Calculated properties

Compound & Symmetry & System & Functional & Remark & Result & experiment \\
\hline
Co9 Mo1 & P$\bar{6}$m2 & - & DFT (PBEsol) & - & mean atomic volume 10.9 A^3/atom & - \\
Ga1 In1 S1 Se1 & - & nanosheet, ΔL/L$_0$ = +4.8% along the in-plane direction orthogonal to a shortest lattice vector, other dimensions clamped & HSE06@PBE & - & calculated lowest direct bandgap 1.922 eV & - \\
SnSi7C8 & Pm & - & DFT (PBE) & - & hole effective mass m$_h$* harmonically averaged over directions 0.671 m₀; Voigt–Reuss–Hill shear modulus 162.6 GPa; VRH-averaged elastic modulus E 383.0 GPa; ν$_H$ 0.178; Vickers hardness (empirical model) 24.55 GPa & - \\
Al6 Co2 Cu1 Ni1 Pt2 & Pmm2 & - & optB86b-vdW & - & density of electronic states g(E) within roughly 0.4 eV on either side of the Fermi level 0.374 states/eV per atom & - \\
C1 Cd1 Te2 & R3m & - & rev-vdW-DF2 & - & mean atomic volume 24.1 A^3/atom & - \\
Al1 Bi2 Ga1 & P3m1 & - & PET-OMat-S (machine-learned potential) & - & Voigt–Reuss–Hill shear modulus 19.95 GPa; VRH-averaged elastic modulus E 50.47 GPa; c$_{11}$ 64.42 GPa; c$_{12}$ 24.27 GPa; c$_{13}$ 17.55 GPa; c$_{33}$ 74.81 GPa & - \\
Hg1 S4 Zn3 & P3m1 & shear strain of +1.12% between the [1$\bar{1}$00] and [11$\bar{2}$0] directions & WC & - & m$_e$* 0.13 m₀ & - \\
B3 zinc(II) oxide & - & shear strain of +1.8% between the [001] and [110] directions & DFT (PBE) & - & m$_e$* 0.13 m₀ & unstrained ZnO (hexagonal (C6v), P63mc): electron mass = 0.28 m_e (single crystal) \\
copper thiochromite (CuCr$_2$S$_4$) & C2/m & - & DFT (PBEsol) & not the ground state & mean atomic volume 14.5 A^3/atom & CuCr2S4 (Fd-3m): volume = 16.88 Å³/atom (diffraction) \\
Hf1 Nb3 Si4 & Pmmm & at a pressure of 16 GPa & DFT (PBEsol) & - & mean atomic volume 14.5 A^3/atom & - \\
Mo1 Re1 Se8 W2 & Pm & - & rev-vdW-DF2 & - & mean atomic volume 21.5 A^3/atom & - \\
Mg6LaCu & Amm2 & at 1.5 GPa & DFT (PBE) & - & DOS at the Fermi level 0.378 states/eV per atom & - \\
Ge2 Pd1 Zr1 & Pmc2$_1$ & - & PET-OMat-S (machine-learned potential) & - & E$_f$ -0.46 eV/atom & - \\
calomel (dimercury dichloride) & - & - & r2SCAN+D3(BJ) & doubtful & length of lattice vector a 4.443 Å & a = 4.45, c = 10.89 Å (calomel, tetragonal) \\
Hf2 K1 La1 Se6 & P4/mmm & - & DFT (PBEsol) & - & mean atomic volume 27.0 A^3/atom & - \\
In3PAs2 & P3m1 & - & PET-OMat-S (machine-learned potential) & - & mean atomic volume 28.6 A^3/atom & - \\